GGA-PBE gives MnCoPd2 in Pmmm (-0.5% uniaxial strain along [001]) an average volume per atom of 14 Å3/atom.
PBE+U predicts that cuprite (Cu2O) (+1.5% uniaxial deformation along [111]) has an average volume per atom of 14 Å3/atom. When unstrained Cu2O (Pn-3m) is measured, the volume is 12.97 Å³/atom (diffraction).